Simulation summary

r2SCAN predicts that monoclinic Y2HfTiO7 (Cm) (P = 10 GPa) has a lattice parameter a of 25.00 Å, a unit cell dimension b of 3.683 Å, a unit-cell parameter c of 5.639 Å, a mass density of 6.606 g/cm³, a ⟨dNN⟩ of 1.966 Å and a shortest Y nearest-neighbour distance of 2.187 Å.

r2SCAN gives cubic MoNiSi (F-43m) (remark: doubtful: it includes the strain energy of another functional's geometry) a formation enthalpy of 0.0 eV per atom.

In the lab, InP (F-43m) shows a bulk modulus of 71.1 GPa. PBE predicts that hexagonal InP (P-6m2) has a bulk modulus of 63 GPa.

PBE0@PBE predicts that orthorhombic HfZr3O8 (Pmm2) has a calculated energy gap of 6.9 eV.